Simulation summary

Compound; Symmetry; System; Method; Remark; Result; observed
ScInAlN3; P3m1; -; GGA-PBEsol; -; B0 213 GPa; -
InGaAl2S6; R3; -; MACE-MPA-0 (machine-learned potential); -; B0 83 GPa; -
ordered MgS0.5Te0.5; P3m1; -; GGA-PBE; -; calculated band-gap energy 1.49 eV; -
VPtS4; P2/m; -; RPBE; -; total magnetic moment per atom 0.18 μB per atom; -
rock-salt hafnium nitride; -; +3% isotropic strain within the (001) plane; GGA-PBE; -; volume per atom 12.3 A^3/atom; unstrained HfN (Fm-3m): volume = 11.53 Å³/atom (diffraction)
CoZnSi2As2; R3m; -; SevenNet-l3i5 (machine-learned potential); doubtful: it relaxed to a cell whose proportions differ from the given one's by over 8%; volume per atom 16.2 A^3/atom; -
ordered W0.5Mo0.5N; Pmm2; -3% isotropic strain within the (100) plane; MACE-MPA-0 (machine-learned potential); -; "E_strained − E_unstrained 48.62 meV atom⁻¹; avg. in-plane stress (+ = tension) -27.34 GPa"; -
ordered Mg0.25Zn0.75O; Cm; uniaxial strain ∥ [001]: +1%; GGA-PBE; -; volume per atom 12.3 A^3/atom; -